Calculated properties

At the PBEsol level, Ag1 Au3 Bi2 In2 Sn2 (P3m1) shows a volume of 27.5 Å³/atom.
According to HSE06, a neutral Zn$_\text{Cu}$ center (next to 10 Cu and 2 Zn) in Cu7 Zn1 (Fm-3m) (32-atom cell, Cu-rich) (remark: doubtful: it includes the strain energy of another functional's geometry) has a formation energy of 0.09 eV.
According to PBEsol, Mg substituting for In (site 4 of 4) in In2SiO5 (P-1) (1 in 8) has a net spin moment of the cell of 0.908 μB and a largest spin moment on one atom of 0.113 μB.
At the HISS level, a neutral Va$_\text{As}$ center (next to 2 B and 2 Ga) in As5 B2 Ga3 (Imm2) (50-atom cell) shows a theoretical widest gap near the Fermi level of 0.378 eV, a theoretical gap between filled and empty levels of 0.000 eV, a net spin moment of the cell of 1 μB and a largest spin moment on one atom of 0.233 μB.
At the r2SCAN+SOC level, a Pd$_\text{Cu}$ center (site 4 of 4) in Al1 Cu11 (P-62m) (1 in 33) (remark: doubtful) shows a density of states within about 0.4 eV of the Fermi level of 0.285 states/eV per atom.
At the PBEsol level, Ni3 Se4 Te2 (C2/m) shows a lowest optical phonon at the zone centre (negative if imaginary) of 71.87 cm⁻¹.
According to MACE-MPA-0 (machine-learned potential), Ag3 Au1 Mg1 (Cmcm) has a shear modulus (Hill average) of 27.11 GPa, a Young's modulus (Hill average) of 73.25 GPa, a Poisson's ratio (Hill average) of 0.351, a longitudinal speed of sound in a polycrystal of 3.426 km/s, a transverse speed of sound in a polycrystal of 1.641 km/s and an elastic Debye temperature of 209.7 K.
At the HSE06 level, an In$_\text{Ag}$ center in 3R-AgGaO$_{2}$ (1 in 13) shows a theoretical widest gap near the Fermi level of 1.704 eV and a theoretical gap between filled and empty levels of 1.704 eV. Measurements on undoped AgGaO2 (3-layer polytype, R-3m) find a band gap of 2.5 eV (powder, diffuse reflectance).
At the PBEsol level, Ba2 O10 Ru3 (P-1) shows a density of states within about 0.4 eV of the Fermi level of 0.580 states/eV per atom.
At the TM level, a Sb$_\text{Nb}$ center in cubic NbC (1 in 16) shows a density of states within about 0.4 eV of the Fermi level of 0.354 states/eV per atom.
According to r2SCAN, a Cd$_\text{Al}$ center in Al1 Au1 (P-31m) (1 in 18) has a substitution energy of 0.85 eV.
At the rev-vdW-DF2 level, ordered Hf$_{0.75}$Ti$_{0.25}$Te$_{2}$ (R-3m) shows a volume of 30.9 Å³/atom.
At the r2SCAN level, Al3 Rh2 Ti1 (110) (P4/mmm) (6.2 Å film) shows a mean distance to the nearest neighbour of 2.549 Å, a distance between the film's outermost nuclei of 4.409 Å and a shortest distance between two atoms of 2.465 Å.
At the HSE06 level, Te substituting for P (next to 2 Ga and 2 In) in In3Ga2P5 (I-4m2) (10% Te) shows a theoretical widest gap near the Fermi level of 1.278 eV and a theoretical gap between filled and empty levels of 0.000 eV.
According to HSEsol, Ba2 Ca1 O6 U1 (010) (P2$_{1}$/c) (6.1 Å film) has an ionization potential of 5.42 eV.
At the r2SCAN+SOC level, a neutral Va$_\text{Al}$ center (site 2 of 4) in Al2 As1 Ga2 N3 (P1) (32-atom cell, from the pure elements) (remark: doubtful: it includes the strain energy of another functional's geometry) shows a formation energy of 5.16 eV.
According to GW (G0W0@r2SCAN), B substituting for C (site 2 of 4) in NaC4N3 (P-1) (6.25% B) has a theoretical widest gap near the Fermi level of 4.018 eV and a theoretical gap between filled and empty levels of 2.468 eV.
At the MACE-MPA-0 (machine-learned potential) level, a S$_\text{N}$ center (next to 2 Hf and 4 Y) in Hf1 N5 Y4 (I4/m) (1 in 15) shows a substitution energy of 0.76 eV.
According to SevenNet-0 (machine-learned potential), Ni2 Sb1 Sn1 (100) (Pmmn) (11.9 Å film) has a surface energy of 0.96 J/m2.
According to optPBE-vdW, a neutral Br vacancy in K3OBr (P4/mbm) (30-atom cell) has a theoretical gap between filled and empty levels of 0.031 eV.
At the PET-MAD-S 1.6 (machine-learned potential) level, a P$_\text{N}$ center (next to 4 Ti and 2 W) in N3 Ti2 W2 (I4/mmm) (1 in 15) shows a substitution energy of 4.30 eV.
According to r2SCAN, Ni1 Pt1 Zn3 (C2/c) has a shortest distance between two atoms of 2.568 Å.
At the PBEsol level, Au3In4Bi3 (P3m1) shows a theoretical band gap of 0.00 eV.
According to LDA, Ga2 Mg6 Mn1 (10-10) (P-62m) (20.8 Å film) (remark: not the ground state) has a theoretical band gap of 0.00 eV.